## Ba2BiTaO6 in R-3, Pd substituting for Bi, 1 in 4
TASK results
remark: doubtful: the moment doesn't fit the electron count, so bands are partly filled on this k-mesh
computed largest energy gap near the Fermi level: 2.076 eV
computed energy gap between occupied and unoccupied states: 0.000 eV
measured: Ba2BiTaO6 (R-3): band gap = 3.2 eV (film, 40 nm, optical absorption)

## Ag6GeSO8 in #141
r²SCAN results
computed band-gap energy: 0.00 eV

## Co3Zn2Ge2 (0001) surface in #166, 12.9 Å slab
TASK results
density of states within about 0.2 eV of the Fermi energy: 0.546 states/eV per atom

## Co3Al (110) surface in #225, 4.0 Å slab
WC results
remark: doubtful: it includes the strain energy of another functional's geometry
γ_surf: 2.71 J/m2

## Y2Ir3AuSi4 in #21, V_Au^{×} defect, 40-site supercell
TASK results
density of states within about 0.4 eV of the Fermi energy: 0.428 states/eV per atom

## Ti2Te3 in R-3, P substituting for Te, 1 in 18
DFT-LDA results
density of states within about 0.4 eV of the Fermi energy: 0.804 states/eV per atom

## TaPd2Cu in P4/mmm, (110) surface, 4.0 Å film
rev-vdW-DF2 results
work function φ: 4.71 eV

## CdZn4S2Se3 (11-20) surface in #160, 6.0 Å slab
HSE results
computed band-gap energy: 2.94 eV

## zincblende BN, C_N defect, substitution level 1/27
BLYP results
remark: doubtful: it includes the strain energy of another functional's geometry
substitutional energy: 3.92 eV

## Cd3SnTe4 in #221
GGA-PBEsol results
polycrystalline transverse sound velocity: 1.889 km/s
θD^el: 207.2 K

## HfNiSi in R-3m, neutral Hf-on-Ni antisite (7-fold site), 36-atom cell
r²SCAN results
average displacement of first-nearest-neighbor atoms away from the defect site: 0.072 Å
maximum host-atom displacement: 0.091 Å

## Li2MgIr in #215
r²SCAN results
density of states within about 0.4 eV of the Fermi energy: 0.313 states/eV per atom

## Ga3PAsSb in #6, Sn_Ga defect (site 6 of 6), substitution level 1/12
DFT-LDA results
remark: doubtful: it includes the strain energy of another functional's geometry
substitutional energy: 1.15 eV

## CrB-type MnB (100) surface, 4.4 Å slab
PBEsol+DMFT results
largest persistent d-electron local moment in the paramagnet: 3.299 μ_B
maximum equal-time d-shell moment: 3.515 μ_B

## B2PAs (110) surface in #122, 6.6 Å slab
HSE results
computed smallest direct gap: 1.810 eV

## TiNb2Ga4 (101) surface in #139, 4.2 Å slab
PBEsol+DMFT results
largest persistent d-electron local moment in the paramagnet: 0.280 μ_B
maximum equal-time d-shell moment: 1.762 μ_B
mass enhancement m*/m: 1.161